DFT results

Formula	Symmetry	experiment	Theory	Theoretical energy gap [eV]
orthorhombic tin titanium oxide (SnTiO3)	Imma, no. 74	SnTiO3 (R-3): band gap = 1.82 eV (powder, diffuse reflectance)	DFT (LDA)	0.6